{"formula": "c-BN", "case": "under 4.5 GPa", "xc": "r2SCAN+D3(BJ)", "remark": "without LO-TO splitting", "top optical phonon [cm⁻¹]": 1067, "experimental value": "BN (zinc blende (cubic), F-43m) at ambient pressure: highest zone-centre phonon 1056 cm⁻¹ (Raman scattering)"}
{"formula": "ZrV3O8", "sg": "C2/m", "case": "-3% axial strain in the [010] direction", "xc": "PET-OMat-S (machine-learned potential)", "energy relative to the unstrained cell [meV/atom]": 8.465, "uniaxial stress, positive in tension [GPa]": -8.181}
{"formula": "PbRu2ZrO6", "sg": "P4/mmm", "xc": "MACE-MPA-0 (machine-learned potential)", "energy of formation [eV per atom]": -1.28}
{"formula": "GeSSe", "case": "two-dimensional crystal", "xc": "DFT-PBEsol", "remark": "doubtful", "work function [eV]": 5.90}
{"formula": "NiFe", "sg": "R-3m", "case": "+0.5% axial strain in the [0001] direction", "xc": "MACE-MPA-0 (machine-learned potential)", "volume [Å³ per atom]": 11.5, "experimental value": "unstrained NiFe (P4/mmm): volume 11.49 Å³/atom (diffraction)"}
{"formula": "NiAs-type MoN", "sg": "P63/mmc", "xc": "WC", "calculated band gap [eV]": 0.00, "experimental value": "MoN (hexagonal, ordered, P63mc): band gap 0 eV (a metal, no gap)"}
{"formula": "Cs4GaVAs4", "sg": "I222", "case": "biaxially strained by -1.2% in the (010) plane", "xc": "DFT-PBEsol", "net moment [μB per atom]": 0.00}
{"formula": "ordered BaSe0.5S0.5", "sg": "P4/mmm", "case": "+3.6% (001) biaxial strain, out-of-plane dimension fixed", "xc": "PW91", "calculated smallest direct gap [eV]": 2.079}